DFT results

alpha-AuTi, +2.4% strain applied along the [001] axis / PET-OMat-S (machine-learned potential) / mean atomic volume: 17.2 Å3/atom; vs observed: unstrained AuTi (Pm-3m): volume = 17.23 Å³/atom (diffraction)
AlGa4P3As2 in R3m, (10-10) in-plane biaxial strain of +1.5% / PBEsol / mean atomic volume: 21.6 Å3/atom
AlNi2Mg in P4/mmm / PBEsol / mean atomic volume: 12.7 Å3/atom
CuRhRuNb in Pmmm / HSE06 / mean atomic volume: 13.9 Å3/atom
Ga3Sr2Ba in P-1 / WC / mean atomic volume: 33.9 Å3/atom
Ba2HgO2Br2 in C2/m, +2.4% uniaxial strain along [001] / SevenNet-l3i5+D3(BJ) (machine-learned potential) / mean atomic volume: 27.1 Å3/atom
Ag2Se in Pnma / PBEsol / mean atomic volume: 19.4 Å3/atom; vs observed: Ag2Se (P212121): volume = 19.86 Å³/atom (290 K, diffraction)
ZnMgSi in P-62m / revTPSS / mean atomic volume: 16.1 Å3/atom
Mn2Ge in P63/mmc, +0.5% biaxial strain in the (0001) plane / r2SCAN / mean atomic volume: 13.9 Å3/atom
Tl2NaKSi2 in P4mm / LDA / mean atomic volume: 26.2 Å3/atom
Cd2HgS2Te in Imm2, +1.5% biaxial strain in the (010) plane / Stillinger-Weber (force field) / mean atomic volume: 28.1 Å3/atom
Zn2PbCs2Se3S in Cm / PET-OMat-S (machine-learned potential) / mean atomic volume: 31.2 Å3/atom
AuCa2 in Cmce / PET-OMat-S (machine-learned potential) / mean atomic volume: 34.5 Å3/atom
TiBi2CaO6 in R3 / rev-vdW-DF2+U / mean atomic volume: 14.1 Å3/atom
ReRh2 in Immm / r2SCAN+SOC / mean atomic volume: 13.9 Å3/atom
GePb2Te3 in P-3m1 / CAM-B3LYP / mean atomic volume: 33.1 Å3/atom